TaPd in P4/nmm (+0.8% uniaxial strain along [100]) was studied in SevenNet-0 (machine-learned potential), where its strain energy Es equals -0.034 meV/atom and its longitudinal stress in uniaxial tension (+) or compression (−) equals -0.071 GPa. Within DFT-LDA, platinum is found to have an average volume per atom of 14.7 Å³/atom. In experiments on it, the volume is 15.08 Å³/atom (diffraction). Within HSE03, Pd₂In₃ in P3̄m1 (-2.4% biaxial strain parallel to (0001)) is found to have a calculated band gap of 0.00 eV. Within GGA-PBEsol, Ag₂TlBiCl₆ in R3 is found to have a calculated band gap of 2.36 eV. Within r2SCAN+D4, KInO2 in R-3m is found to have an εs of 9.6. LaMg2Ag4 in I4/mmm was studied in GGA-PBEsol, where its resistivity ρ at 300 K equals 17.9 μΩ·cm. cadmium cyanamide in R3̄m (applied [0001]–[112̄0] shear of +3%) was studied in HSE, where its lowest q = 0 optical phonon frequency ν_opt (minus sign if imaginary) equals 176.9 cm-1. InSb₂O₄Br in P4/mmm was studied in HSE, where its unit-cell parameter a equals 3.725 angstrom, its c-axis length equals 9.036 angstrom, its D_calc equals 6.650 g/cm^3 and its mean nearest-neighbour distance equals 2.317 angstrom. Hg₄ZnSSe₄ in R3m (at the lattice parameters of Cd₄ZnSSe₄) was studied in GGA-PBEsol, where its calculated band gap equals 0.00 eV. AlBr₂ in C2/m was studied in rVV10 (remark: doubtful: it relaxed to a cell whose proportions differ from the given one's by over 8%), where its lowest q = 0 optical phonon frequency ν_opt (minus sign if imaginary) equals 35.14 cm-1. Within DFT-LDA, Na₃AlP₂ in Ibam is found to have a heat of formation of -0.53 eV/atom. Within r²SCAN, Y₂ScGa₆ in P6/mmm is found to have an average volume per atom of 20.1 Å³/atom. NiInAs in P4/nmm was studied in r²SCAN, where its product of resistivity and electron mean free path along the c direction equals 14.14 10⁻¹⁶ Ω m². MgCd₃Te₄ in R3m was studied in r²SCAN, where its unit-cell parameter a equals 4.624 angstrom, its c-axis length equals 45.21 angstrom, its D_calc equals 5.188 g/cm^3 and its mean nearest-neighbour distance equals 2.824 angstrom. BiCuSeTe in R3̄m was studied in GAM, where its calculated band gap equals 0.21 eV. Within GGA-PBEsol, wurtzite-stannite Cu₂CdSiS₄ (ε = +1.5% along [010], all other strain components zero) is found to have a strain energy Es of 1.555 meV/atom and a longitudinal stress in uniaxial tension (+) or compression (−) of 1.765 GPa. Within optB88-vdW, Cu₂ThBr₆ in P3̄1m is found to have a calculated band gap of 2.01 eV. Within OFR2, W₂GaC in R3m is found to have a heat of formation of 0.07 eV/atom. Within DFT-LDA, Mg₂Zn₂S₃Te in P3m1 (6 GPa) (remark: doubtful: the gap is so narrow that the bands may be crossed or inverted) is found to have a calculated band gap of 0.04 eV. Within vdW-DF2, KRbGa₂F₆ in P1 is found to have a heat of formation of -2.79 eV/atom. Within r²SCAN, NiF3 in Pm-3m is found to have an average DOS within approximately ±0.2 eV of the Fermi level of 0.143 states/eV per atom, a spin polarization near the Fermi level of 83.39 %, a largest local magnetic moment (spin contribution) of 1.051 μ_B and a mean carrier speed at the Fermi energy of 5.271 10⁵ m/s. Within PET-OMat-S (machine-learned potential), FePTe in P2₁/c (at the lattice parameters of FeAsTe) (remark: without LO-TO splitting) is found to have a highest Γ-point phonon frequency of 379 cm-1. LiYSe₂ in P4/mmm was studied in B3LYP, where its calculated band gap equals 1.46 eV. InAlPSb in P21/m was studied in HSE, where its lowest q = 0 optical phonon frequency ν_opt (minus sign if imaginary) equals 26.47 cm-1.